Calculated properties

- Hf₃P₄ in #220: MS1 atomic volume 17 Å³/atom
- MgTe in #136: HSE06 hybrid DFT atomic volume 35 Å³/atom; vs lab value: MgTe (P63mc): volume 32.42 Å³/atom (diffraction)
- Na₂InAlSe₄ in #82: r2SCAN+SOC atomic volume 28 Å³/atom
- CaY₂Pt₃ in #123: MS-B86bl atomic volume 21 Å³/atom